r2SCAN predicts that Nb3Mo3AlSn (R3) has a net moment of 0.00 μB per atom.
r2SCAN gives CrCl3 (R-3c) a net moment of 0.75 μB per atom. In experiments on CrCl3 (R-3), the saturation moment per atom is 0.72 μB (in a saturating field, magnetometry).
r2SCAN predicts that tetragonal Ni<sub>9</sub>Si<sub>2</sub>Ti (P4/mmm, tetragonal) has a net moment of 0.00 μB per atom.
r2SCAN gives trigonal BaGeO<sub>6</sub>Te (P312, trigonal) a net moment of 0.00 μB per atom.